At the r²SCAN level, Cd2LiSbTe (R3m) shows a computed band gap of 0.2 eV.
At the HSE06+D3 level, TaO2Br (Cmcm) shows a computed band gap of 2.8 eV.
At the r²SCAN level, YPaS2 (R-3m) shows a computed band gap of 0.0 eV.
According to r²SCAN, Re3BeAlSi4 (C2) has a computed band gap of 0.5 eV.
According to HSE06, HP3Sr2Y2 (R-3m) has a computed band gap of 0.7 eV.
According to r2SCAN+U, P2-NaCoO2 (P63/mmc) has a computed band gap of 2.7 eV.
According to r²SCAN, Bi4Si9O24 (P-6) has a computed band gap of 4.8 eV.
According to HSE06, lithium borohydride (I-4) has a computed band gap of 7.3 eV.
According to HSE06, BiFS (P4/nmm) has a computed band gap of 2.2 eV.
At the r²SCAN level, Ir6NiRh (Fm-3m) shows a computed band gap of 0.0 eV.
According to GW (G0W0@r2SCAN), F6I3Ta (P1) (start: r²SCAN) has a computed band gap of 3.7 eV.
At the DD-r2SCANH with spin-orbit coupling level, bismuth indate (Pnma) shows a computed band gap of 3.9 eV.
At the an optimally tuned hybrid with spin-orbit coupling level, HgMgO2 (P63/mmc) shows a computed band gap of 3.7 eV.
According to HSE06, AgCl5Cs2Pd (P4/mmm) has a computed band gap of 2.2 eV.
At the r2SCAN+rVV10 level, magnesium tungstate (Pbcn) shows a computed band gap of 3.1 eV. When MgWO4 (wolframite, monoclinic, P2/c) is measured, the band gap is 4.06 eV.
At the HSE06 level, NbON (Pmmn) shows a computed band gap of 1.9 eV. Experimentally, NbON (P21/c) has a band gap of 2.1 eV (film).